- In$_6$PAs$_5$ (space group P3m1), -1.2% biaxial strain in the (0001) plane: r2SCAN meta-GGA cell volume per atom 27.5 A^3/atom
- WHfO$_5$ (space group Pc): PET-OMat-S (machine-learned potential) (remark: doubtful) cell volume per atom 14.3 A^3/atom
- PdNi (space group R-3m): DFT-LDA cell volume per atom 12.3 A^3/atom
- NbCsF$_6$ (space group R$\bar{3}$), -0.5% uniaxial strain along [0001]: DFT (PBEsol) cell volume per atom 18.6 A^3/atom; vs measured: unstrained NbCsF6 (R-3): volume 18.22 Å³/atom (diffraction)
- Rb2ZrClI5 (space group I4mm), at 2 GPa: PET-MAD-S 1.6 (machine-learned potential) cell volume per atom 37.2 A^3/atom
- tetragonal TiPbO$_3$, +1% biaxial strain in the (110) plane: DFT (PBEsol) cell volume per atom 12.8 A^3/atom; vs measured: unstrained TiPbO3 (P4mm): volume 12.67 Å³/atom (158 K, diffraction)
- GdY2N3 (space group P-3m1): DFT (PBEsol) cell volume per atom 14.5 A^3/atom
- AuInCu$_6$S$_4$ (space group R$\bar{3}$), -1% biaxial strain in the (10-10) plane: DFT (PBEsol) (remark: doubtful: the cells may differ in a second way, such as a distortion that only some of them made, so their differences needn't come from the stated change) cell volume per atom 15.9 A^3/atom
- L10 GaTi (space group P4/mmm), +2.4% biaxial strain in the (001) plane: PET-MAD-S 1.6 (machine-learned potential) cell volume per atom 15.9 A^3/atom
- HfWCN (space group R3m): DFT (PBE) cell volume per atom 11.2 A^3/atom
- CuAu-ordered GaP$_{0.5}$As$_{0.5}$: r2SCAN meta-GGA cell volume per atom 21.5 A^3/atom
- VTaO$_5$ (space group I4mm): DFT (PBE) cell volume per atom 17.1 A^3/atom; vs measured: VTaO5 (Pnma): volume 16.19 Å³/atom (diffraction)